compound  symmetry  system  functional  remark  result  experiment
B2NP  P-4m2, #115  -  PBEsol+D4  -  K0 244 GPa  -
ZrTiAs2  P-3m1  -  GGA-PBEsol  -  K0 123 GPa  -
Ge  P4_2/mnm, #136  -  MS-PBEl  -  cell volume per atom 26.3 Å³ per atom  Ge (Fd-3m): volume 22.64 Å³/atom (298 K, diffraction)
Ge3SnS3Se  R3m  -  HSE  doubtful: it relaxed to a cell whose proportions differ from the given one's by over 8%  E_form -0.20 eV per atom  -
Ta2O5  Cmmm, #65  under +1.8% shear between [100] and [010]  GGA-PBEsol  -  ΔE vs. the undeformed cell 0.155 meV atom⁻¹; shearing stress 0.208 GPa  -
MgPb4S5  R-3m, #166  -  r2SCAN+rVV10  -  cell volume per atom 24.5 Å³ per atom  -
Ti2Au3Ag  P4mm, #99  -  PBEsol+SOC  -  total magnetic moment per atom 0.11 μ_B/atom  -
Cd3S2Te  Cmc2_1, #36  -  PBEsol+D3(BJ)  doubtful: it includes the strain energy of another functional's geometry  E_form -0.50 eV per atom  -